1. Ru3Mo5 [C2/m]: PET-MAD-S 1.6 (machine-learned potential) atomic volume 14.9 A^3/atom
2. rhombohedral vanadium pentoxide [#166]: GGA-PBEsol (remark: doubtful: it relaxed to a cell whose proportions differ from the given one's by over 8%) atomic volume 15.3 A^3/atom [experiment: V2O5 (Pmmn): volume 12.80 Å³/atom (292 K, diffraction)]
3. monoclinic Nb2AsP [#9]: GGA-PBEsol atomic volume 16.3 A^3/atom
4. orthorhombic GaB5N4P2 [#38], 3 GPa: PBE+D3(BJ) atomic volume 10.8 A^3/atom
5. alpha-quartz SiO2 [P3121]: MACE-MPA-0 (machine-learned potential) atomic volume 13.4 A^3/atom [experiment: volume 12.56 Å³/atom (298 K, diffraction)]
6. monoclinic RhCuAl2 [#12]: GGA-PBEsol atomic volume 13.5 A^3/atom
7. monoclinic RuCo2NiSi8 [#12], 3 GPa: GGA-PBE atomic volume 13.3 A^3/atom
8. monoclinic Zr7NiSi8 [#6]: r²SCAN atomic volume 17.3 A^3/atom